DFT results

rock salt SnSe [No. 225] | PBEsol | atomic volume: 26.2 Å³/atom [experiment: volume = 27.27 Å³/atom (diffraction)]
SnIn2Au2Sb [No. 38] | r2SCAN | atomic volume: 24.9 Å³/atom
PdZn [R-3m] | PBE | atomic volume: 14.8 Å³/atom [experiment: PdZn (P4/mmm): volume = 14.06 Å³/atom (diffraction)]
Ni2NdSi2 [No. 139] | PBEsol | atomic volume: 15.1 Å³/atom [experiment: volume = 15.58 Å³/atom (diffraction)]
ZrV2CN2 [P3m1] | PBEsol | atomic volume: 9.7 Å³/atom
Mo3NbHf2N6 [No. 189] | PET-OMat-S (machine-learned potential) | atomic volume: 10.8 Å³/atom
GaAlAsSb [Pmm2] | PBE | atomic volume: 26.8 Å³/atom
ordered Hf0.5Zr0.5O2 [No. 119] | PBEsol | atomic volume: 14.0 Å³/atom
ordered In0.5GaAl0.5O3 [No. 146] | SevenNet-0 (machine-learned potential) | atomic volume: 10.4 Å³/atom
VNb3 [No. 51] | PBEsol | atomic volume: 16.4 Å³/atom
GeSb2Te4 [R-3m] | PBEsol | atomic volume: 28.8 Å³/atom
ordered InSb0.25As0.75 [No. 215] | MACE-MPA-0 (machine-learned potential) | atomic volume: 31.3 Å³/atom